Simulation summary

Pt2Bi [P63/mmc]; r2SCAN+rVV10; mean atomic volume: 18.8 A^3/atom
Sc₆WN₈ [Fm3̄m, cubic]; DFT-LDA; mean atomic volume: 11.3 A^3/atom
MnAu₃Sn₄ [P6₃mc, hexagonal]; r2SCAN meta-GGA; mean atomic volume: 23.2 A^3/atom
BaZr₄N₆ [Cmcm, orthorhombic]; r2SCAN meta-GGA; mean atomic volume: 13.9 A^3/atom
MgBeAlF₇ [Cmce, orthorhombic]; HSE06 hybrid DFT; mean atomic volume: 11.3 A^3/atom
Rb₂InI₃F₂ [P4/mmm, tetragonal]; r2SCAN+rVV10; mean atomic volume: 32.3 A^3/atom
BaRuSi [P4/nmm, tetragonal]; r2SCAN meta-GGA; mean atomic volume: 29.8 A^3/atom
Al3BN4 [Cm]; r2SCAN meta-GGA; mean atomic volume: 9.3 A^3/atom
MgV2F12 [R-3]; r2SCAN+U+rVV10; mean atomic volume: 11.9 A^3/atom
NiAsTe [P2₁3, cubic]; r2SCAN meta-GGA; mean atomic volume: 18.7 A^3/atom
CaTi₂VSb₄ [Fmmm, orthorhombic]; r2SCAN meta-GGA; mean atomic volume: 22.0 A^3/atom
AgGaP₂S₆ [P312, trigonal]; r2SCAN+rVV10; mean atomic volume: 20.4 A^3/atom
AgAu₂TaTe₄ [P4̄2c, tetragonal]; r2SCAN+rVV10; mean atomic volume: 30.5 A^3/atom
magnesium metasilicate post-perovskite; r2SCAN meta-GGA; mean atomic volume: 8.1 A^3/atom; vs measured: MgSiO3 (Pbca): volume 10.41 Å³/atom (diffraction)
Sc₄Al₂O₉ [P3̄c1, trigonal]; r2SCAN meta-GGA; mean atomic volume: 10.6 A^3/atom
Ti₂TaAl₂C₂ [R3̄m, rhombohedral]; r2SCAN meta-GGA; mean atomic volume: 13.7 A^3/atom
PtMoO₄ [I4̄, tetragonal]; r2SCAN+U; mean atomic volume: 15.8 A^3/atom
SnV₁₆S₂₄ [P1̄, triclinic]; r2SCAN meta-GGA; mean atomic volume: 18.1 A^3/atom
AgPN₂ [I4̄2d, tetragonal]; r2SCANh; mean atomic volume: 11.0 A^3/atom
Ba₂InO₃Cl [P4/nmm, tetragonal]; r2SCAN+rVV10; mean atomic volume: 19.0 A^3/atom
Lu₁₂Zr₁₀O₃₄(BO₄)(PO₄) [Cm, monoclinic]; r2SCAN meta-GGA; mean atomic volume: 15.0 A^3/atom
TlF [Pm-3m]; r2SCAN meta-GGA; mean atomic volume: 18.9 A^3/atom; vs measured: TlF (Pma2): volume 21.63 Å³/atom (diffraction)
V₂AsSe [P6̄m2, hexagonal]; r2SCAN meta-GGA; mean atomic volume: 17.6 A^3/atom
Ti2CS2 [P-3m1]; r2SCAN meta-GGA; mean atomic volume: 15.7 A^3/atom
Be3N2 [P63/mmc]; r2SCAN meta-GGA; mean atomic volume: 6.8 A^3/atom; vs measured: Be3N2 (Ia-3): volume 6.75 Å³/atom (diffraction)
AgSbSiO₅ [Pnna, orthorhombic]; r2SCAN meta-GGA; mean atomic volume: 13.5 A^3/atom
CsLi₂Bi [Pmmn, orthorhombic]; r2SCAN+rVV10; mean atomic volume: 32.9 A^3/atom
CoNi₂Ge₄ [C2/m, monoclinic]; r2SCAN meta-GGA; mean atomic volume: 14.0 A^3/atom
ordered Ba₀.₅Ca₀.₅F₂ [I4₁/amd, tetragonal]; r2SCAN+U; mean atomic volume: 16.5 A^3/atom
BiO₂ (bismuth dioxide) [C2/c, monoclinic]; HSE06 hybrid DFT; mean atomic volume: 14.9 A^3/atom; vs measured: volume 13.98 Å³/atom (diffraction)
ordered Cd₀.₂₅Zn₀.₇₅O [P2₁, monoclinic]; r2SCAN+rVV10; mean atomic volume: 12.7 A^3/atom
ScGa₂Al [P4/mmm, tetragonal]; r2SCAN meta-GGA; mean atomic volume: 16.8 A^3/atom